Simulation summary

compound, symmetry, system, measured, method, remark, calculated band gap [eV]
AgAlGeO4, I-4, -, -, r2SCAN meta-GGA, -, 2.17
BiInO2S, P4mm, on the lattice of BiGaO2S, -, DD-RSH-CAM, -, 2.99
HgBa2, I4/mmm, -, -, DFT-LDA, -, 0.00
TiMgLi2Se4, P2/m, constrained to the Li2MgZrSe4 lattice, -, SCAN0, -, 1.85
ZnMgO2, P-4m2, +1% axial strain in the [001] direction, "Mg0.5Zn0.5O (alloy): band gap 4.5 eV (film, metastable solid solution)", B3LYP, -, 4.08
PbSn4Te5, I4, -, -, HSE06 hybrid DFT, doubtful: the cell's symmetry or starting geometry may have kept it from a lower structure, 0.39
RuNiSrGe2, I-4m2, -1.5% isotropic strain within the (001) plane, -, HSE06 hybrid DFT, -, 0.00
2H-SiGe, -, shear strain of +2.4% between the [11-20] and [0001] directions, "Si0.5Ge0.5 (alloy, amorphous): optical gap 1.43 eV (film, hydrogenated a-Si,Ge:H, about 50 at.% Ge, magnetron sputtered, Tauc plot)", GGA-PBEsol, -, 0.28
ScLuS2O6ClF, Pm, -, -, HSE06 hybrid DFT, -, 4.92
Cr6N, P-31m, -, -, BLYP, -, 0.00
Sn2Ca4TeSe5, C2/m, -, -, r2SCANh, -, 1.91
Sr2SeS2, C2/m, -, -, M06-2X, -, 4.26
HgSb2Se2Cl2, C2/m, +2.4% isotropic strain within the (001) plane, -, HSE06 hybrid DFT, -, 1.32
Al2Ta, P6222, pressurized to 10 GPa, -, HSE06 hybrid DFT, -, 0.00
magnesium metagermanate, P21/m, -, "MgGeO3 (Pbca): optical gap 5.68 eV (polycrystal, 295 K, diffuse reflectance)", GGA-PBEsol, -, 3.19
In2AuSc3, P4/mmm, -, -, r2SCAN meta-GGA, -, 0.00